Simulation summary

Task: estimate the GGA-PBE result for fluorite-type Al2Cu (Fm-3m) (at 20 GPa) (remark: without LO-TO splitting).
Answer: highest-frequency Γ mode without LO–TO splitting 360 cm^-1

Q: What does GGA-PBEsol give for ferberite (iron tungstate) (P2/c, #13)?
A: The electronic DOS in a window of about ±0.4 eV centered on the Fermi energy is 0.467 states/eV per atom, the spin polarisation of the electronic states near the Fermi level is -99.59 % and the maximum spin magnetic moment on a single atom is 3.542 Bohr magnetons.
When it is measured, the ordered moment is 4.75 μB (for Fe, 30 K, neutron powder diffraction).

Q: What does EAM (force field) give for Co5Ag6Au (P3m1, #156)?
A: The bulk modulus K is 142 GPa.

Task: estimate the LDA result for MnFeCo3Ni3 (P-4m2, #115) (+2% biaxial strain in the (001) plane).
Answer: net magnetization 1.4 Bohr magnetons per atom